DFT results

formula, symmetry, system, functional, remark, result, experiment
NbW, "Cmmm, no. 65", "(010) slab, 15.9-Å-thick slab", PBEsol+SOC, -, N(E) within ~0.2 eV of E_F 0.788 states/eV per atom, -
rutile VO2, -, "(001) slab, 5.6-Å-thick slab", vdW-DF-cx, doubtful: it includes the strain energy of another functional's geometry, surface energy 1.47 J m⁻², -
Cd5Se4Te, "I-4m2, no. 119", "(100) slab, 8.9-Å-thick slab", TPSS, -, calculated band gap E_g 1.34 eV, "CdSe0.8Te0.2 (alloy, P63mc): band gap = 1.56 eV (film, optical absorption)"
Fe2O3, "R-3c, no. 167", -, PBE, -, magnetic moment 0.40 μB per atom, "Fe2O3 (γ, spinel, Fd-3m): saturation moment per atom = 0.46 μB"
RhCo4, "I4/m, no. 87", "(110) slab, 4.0-Å-thick slab", RPBE, -, N(E) within ~0.2 eV of E_F 1.256 states/eV per atom; spin polarisation in the vicinity of the Fermi level -63.18 %; maximum atom-resolved spin moment 2.060 Bohr magnetons, -
LaPb3, "P4/mmm, no. 123", "neutral interstitial lanthanum, (001)-oriented, in-plane biaxial strain of +1%, supercell size 32 atoms", LDA, -, N(E) within ~0.4 eV of E_F 0.585 states/eV per atom, -
InSe, -, atomically thin sheet, HSE06, -, electron affinity 4.14 eV, -
NbMoSe4, P-6m2, -, rev-vdW-DF2, -, a-axis lattice constant 3.376 angstrom; cell length c 12.88 angstrom, -
ZnI2, "P42/nmc, no. 137", "atomically thin sheet, 1L nanosheet", LDA, -, calculated band gap E_g 2.75 eV, bulk ZnI2 (I41/acd): band gap = 4.75 eV
3C-SiC, F-43m, "(110) surface, 12.4 Å film, hydrogen-capped", PBEsol+D3, -, electron affinity 3.34 eV, -
cubic perovskite BaSnO3, -, -, r²SCAN+D3(BJ), -, longitudinal acoustic velocity (polycrystalline average) 6.568 km s⁻¹; polycrystalline transverse sound velocity 3.860 km s⁻¹; Debye temperature from elastic wave velocities 528.7 K, "longitudinal speed of sound = 6150 m/s (cubic, single crystal, 298 K), transverse speed of sound = 3814 m/s (cubic, ceramic, ultrasonic pulse-echo), Debye temperature = 497 K (cubic, single crystal, calorimetric)"
Li4PbSe2I2, P4/mmm, "neutral Se vacancy, 36-atom cell", PBE, "doubtful: the moment doesn't fit the electron count, so bands are partly filled on this k-mesh", M_tot per cell 1.299 Bohr magnetons; maximum atom-resolved spin moment 0.084 Bohr magnetons, -
GaAl2, C2/m, -, rSCAN, -, N(E) within ~0.2 eV of E_F 0.365 states/eV per atom, -
CuCrO2, "C2/m, no. 12", "substitutional tin on the chromium site, 1-in-8 replacement", HSE03, "doubtful: the moment doesn't fit the electron count, so bands are partly filled on this k-mesh", calculated largest gap near E_F 2.576 eV; calculated electronic gap between occupied and empty levels 0.000 eV; M_tot per cell 3.251 Bohr magnetons; maximum atom-resolved spin moment 2.896 Bohr magnetons, undoped CuCrO2 (R-3m): band gap = 3.2 eV
RuRhCoAl3, "Amm2, no. 38", "(010) slab, 6.2-Å-thick slab", LDA, doubtful: it includes the strain energy of another functional's geometry, surface energy 2.60 J m⁻², -
NaSbO2, "C2/c, no. 15", "neutral missing sodium atom, relative to the pure elements, supercell of 32 atoms", LDA, doubtful: it includes the strain energy of another functional's geometry, formation enthalpy 3.47 eV, -
NbSi5C3Ge3, "P3m1, no. 156", -, PBE, -, N(E) within ~0.4 eV of E_F 0.289 states/eV per atom, -
TiNbAl6, "Cmmm, no. 65", "substitutional tin on the aluminum site (site 2 of 3), doped with 16.7% tin", PBE, -, N(E) within ~0.4 eV of E_F 0.279 states/eV per atom, -
cubic TlI, -, -, r²SCAN, -, calculated largest gap near E_F 2.071 eV; calculated electronic gap between occupied and empty levels 2.071 eV, "TlI (Cmcm): band gap = 2.87 eV (single crystal, 2 K, polarised reflectance)"
Ge3Si5, P3m1, "Ga substituting for Si (site 3 of 5), 1 in 20", PBEsol, -, a-axis lattice constant 3.892 angstrom; cell length c 12.90 angstrom; mean dopant-site bond length (CN = 4) 2.421 angstrom; change in average atomic volume 0.372 %, -
InGaNAs, -, "(11-20)-cut slab, ~8 Å thick, indexed on the ordered crystal's axes, outermost As replaced by Sb", HSE06, -, "calculated direct gap E_g,dir 0.996 eV", -
10H-PbI2, P3m1, "sheet, 2 layers", r²SCAN+D3(BJ), -, electron affinity 3.74 eV, -
C, "Fd-3m, no. 227", "(110) slab, 8.8 Å layer with hydrogen surface passivation", HSE06@PBE, -, "calculated direct gap E_g,dir 2.841 eV", "bulk C (diamond, Fd-3m): smallest direct gap = 7.3 eV (Γ25'v to Γ15c)"
SnGe3, "R3m, no. 160", -, PBE, -, a-axis lattice constant 4.237 angstrom; cell length c 20.80 angstrom; density ρ 5.184 g/cm3; avg. NN distance r_NN 2.548 angstrom; shortest distance between non-H atoms 2.495 angstrom, -
Lu2InSbO6, R3, -, HSE06@PBE, -, calculated band gap E_g 3.32 eV, -
cotunnite-type PbF2, -, "(001) slab, 11.5-Å-thick slab", LDA, -, valence band maximum below the vacuum level 6.45 eV, -
Ge3Si3N8, "C2, no. 5", "neutral missing nitrogen atom (site 3 of 4), relative to the pure elements, supercell of 28 atoms", PBE, doubtful: it includes the strain energy of another functional's geometry, formation enthalpy 3.85 eV, -
LaLuO3, -, "(11-20)-cut slab, ~8 Å thick, indexed on the ordered crystal's axes, outermost La replaced by Sc", SCAN, -, "calculated direct gap E_g,dir 3.339 eV", -
ZrMo2WTe8, "Pm, no. 6", -, r²SCAN+SOC, -, calculated band gap E_g 0.00 eV, -
Ag2Cu3Al5, "C2/m, no. 12", "(010) slab, 6.2-Å-thick slab", PBE+D3(BJ), -, N(E) within ~0.2 eV of E_F 0.373 states/eV per atom, -
rhombohedral BiI3, "R-3, no. 148", "atomically thin sheet, 1L nanosheet", PBEsol+D3(BJ), -, electron affinity 3.71 eV, -
In2AlAs2Sb, Imm2, "(100) surface, 4.3 Å film", WC, -, electron affinity 3.63 eV, -